Simulation summary

| compound | space group | system | theory | remark | result | experiment |
|---|---|---|---|---|---|---|
| Ca1 H2 Pd1 | R-3m, no. 166 | - | r²SCAN | - | computed band gap E_g 0.66 eV | - |
| CoNiAl5 | Cm | - | HSE06 | - | density of electronic states g(E) within roughly 0.2 eV on either side of the Fermi level 0.316 states/eV per atom | - |
| LuPd | Cmcm | - | HSE06 | - | lowest optical-branch frequency at the BZ center (negative for an imaginary mode) 84.95 cm^-1 | - |
| cubic perovskite BaSnO3 | - | - | PBEsol | - | E_form -2.30 eV per atom | - |
| VCuSe2 | P63mc | - | PBEsol | - | single-crystal elastic constant C44 48.88 GPa; ν_VRH 0.296; v_L (polycrystal) 5.068 km/s; S-wave velocity of the polycrystalline material 2.726 km/s; elastic Debye temperature θ_D 353.6 K | - |
| Hf1 Nb1 Ta1 | Imma, no. 74 | - | MS1 | - | E_form 0.06 eV per atom | - |
| ordered Mg0.5Cd0.25Zn0.25O | Amm2, no. 38 | - | PBEsol | - | S-wave velocity of the polycrystalline material 2.692 km/s; elastic Debye temperature θ_D 385.7 K | - |
| Pb5 S6 Sr1 | C2/m, no. 12 | - | PET-OMat-S (machine-learned potential) | without LO-TO splitting | ω_max(Γ) 227 cm^-1 | - |
| RhCu3 | I4/mmm | - | r²SCAN+rVV10 | - | computed band gap E_g 0.00 eV | - |
| La5 O9 Sc1 | Cm, no. 8 | - | PBEsol | - | computed band gap E_g 3.72 eV | - |
| B2 Co2 Y1 | Fddd, no. 70 | - | SevenNet-l3i5 (machine-learned potential) | - | E_form -0.59 eV per atom | - |
| NaScS2 | P-3m1 | - | PBEsol | - | single-crystal elastic constant C13 21.31 GPa; single-crystal elastic constant C33 102.7 GPa; single-crystal elastic constant C44 24.74 GPa; ν_VRH 0.245; v_L (polycrystal) 6.021 km/s; S-wave velocity of the polycrystalline material 3.501 km/s | - |
| delafossite AgAlO2 | R-3m | at 6 GPa | mTASK | - | computed band gap E_g 2.34 eV | AgAlO2 (3-layer polytype, R-3m) at ambient pressure: band gap = 3.2 eV (powder, diffuse reflectance) |
| rock-salt PbSe | - | -2.4% biaxial strain in the (110) plane | PBEsol | - | mass density 8.620 g cm⁻³; average nearest-neighbor distance ⟨d_NN⟩ 2.978 Å; shortest Se nearest-neighbour distance 2.978 Å; d_max from Se to its first coordination shell 3.044 Å; strain along the (110) plane normal 1.836 % | unstrained PbSe (cubic, Fm-3m): density = 8.15 g/cm³ |
| SiCl4 | I-43m | - | r²SCAN+D3(BJ) | - | lowest optical-branch frequency at the BZ center (negative for an imaginary mode) 45.34 cm^-1 | - |
| Ca1 H6 Mg2 | P4/mmm, no. 123 | +1.6% biaxial strain in the (110) plane | r²SCAN+D3(BJ)-ATM | without LO-TO splitting | ω_max(Γ) 1715 cm^-1 | - |
| Ga2 Pt1 Ru1 | P4/mmm, no. 123 | - | PET-OMat-S (machine-learned potential) | - | mean atomic volume 14.4 Å³/atom | - |
| Ba1 O1 Po1 Zn1 | P63mc, no. 186 | - | TASK | - | m_e* 0.17 m0 | - |
| rock-salt ScS | - | - | HSEsol | - | density of electronic states g(E) within roughly 0.4 eV on either side of the Fermi level 0.393 states/eV per atom | - |
| Be1 Cd4 S5 | I-4, no. 82 | at 0.5 GPa | optB88-vdW | - | mean atomic volume 22.8 Å³/atom | - |
| Mo5 Ta1 Zr2 | I4/mmm, no. 139 | - | r²SCAN | without LO-TO splitting | ω_max(Γ) 238 cm^-1 | - |
| SrS3 | Pc | - | PBEsol | doubtful | static k value 9.7 | - |
| ordered Al0.5In0.5F2 | C2/c, no. 15 | - | r²SCAN | - | mass density 4.496 g cm⁻³; average nearest-neighbor distance ⟨d_NN⟩ 1.914 Å; lattice parameter a 13.56 Å; b 4.955 Å; lattice parameter c 5.137 Å; β (conventional cell) 111.2 ° | - |
| NbRhPb | F-43m | - | PBEsol | - | E_form -0.15 eV per atom | - |